1. ordered Ge0.25Si0.75O2 (Cmmm), ε_[010] = -2.25%, uniaxial: PET-OMat-S (machine-learned potential) volume 8.3 Å³ per atom
2. CoFe (P2_1/m): PBE volume 11.4 Å³ per atom; vs experimental value: CoFe (Pm-3m): volume = 11.66 Å³/atom (diffraction)
3. β-Ag8SnSe6, under biaxial strain of +3% in the (001) plane: PBE volume 24.5 Å³ per atom; vs experimental value: unstrained Ag8SnSe6 (Pmn21): volume = 22.80 Å³/atom (diffraction)
4. MnS2 (Pa-3): MACE-MPA-0 (machine-learned potential) volume 13.7 Å³ per atom
5. SiH (P-3m1): rev-vdW-DF2 volume 16.2 Å³ per atom; vs experimental value: volume = 17.15 Å³/atom (diffraction)
6. Pb3ZrTi2O9 (Cmm2): MACE-MPA-0 (machine-learned potential) volume 14.8 Å³ per atom
7. ZrSnGeSi3N8 (R3m), -1.2% uniaxial strain along [0001]: r2SCAN volume 10.2 Å³ per atom
8. CoAgAl2 (P4/mmm), under biaxial strain of -1.2% in the (001) plane: PBEsol volume 13.6 Å³ per atom
9. Zn3SeTe2 (Imm2): Stillinger-Weber (force field) volume 26.4 Å³ per atom
10. SnSi2C3 (I-4m2): PBEsol volume 12.0 Å³ per atom
11. AlF3 (Pm-3m): PET-MAD-S 1.6 (machine-learned potential) volume 11.7 Å³ per atom; vs experimental value: AlF3 (R-3c): volume = 10.92 Å³/atom (diffraction)
12. ordered InTa0.5Nb0.5O4 (I-4m2): MACE-MPA-0 (machine-learned potential) volume 12.7 Å³ per atom